| Formula | Symmetry | System | Theory | Result | lab value |
|---|---|---|---|---|---|
| MgSn2Sb3 | Immm | - | r2SCAN | formation energy 0.0 eV atom⁻¹ | - |
| Ga3Al2As5 | C2 | - | HSEsol | static dielectric constant 12 | - |
| BaV4O9 | P2/c | - | r²SCAN+U | mean atomic volume 12 Å^3/atom | volume = 11.66 Å³/atom (100 K, diffraction) |
| Zn(OH)Cl | Pna2_1 | - | PBEsol | formation energy -1.2 eV atom⁻¹ | - |
| GaCrVO4Cl | P-1 | - | r²SCAN+U | B0 96 GPa | - |
| YScZrB6 | P6mm | spin-orbit: if heavy | r²SCAN with the coupling to phonons | Sommerfeld coefficient γ (r2SCAN, SOC-corrected where applicable) 6.97 mJ/(mol K²) | - |
| ThCr2Si2-type LaIr2Si2 | - | - | r2SCAN | mass per unit volume 10.90 g/cm3; energy above the convex hull of competing phases -87 meV per atom; atomization energy per atom 6.63 eV atom⁻¹; N(EF) 0.31 per eV per atom | - |
| W3C | R-3c | - | r2SCAN | net magnetization 0.0 μB per atom | - |
| La4Ti3O12 | R-3 | - | PBEsol | net magnetization 0.0 μB per atom | - |
| SnBi6Sb2Se | Imm2 | - | r²SCAN+rVV10 | B0 36 GPa | - |
| Ga4NbO8 | C2/m | - | r²SCAN, with PBEsol+U's ε∞ | static dielectric constant 14 | - |
| Hf3ZrO8 | P-42m | - | HSE06 | calculated bandgap energy 6.1 eV | - |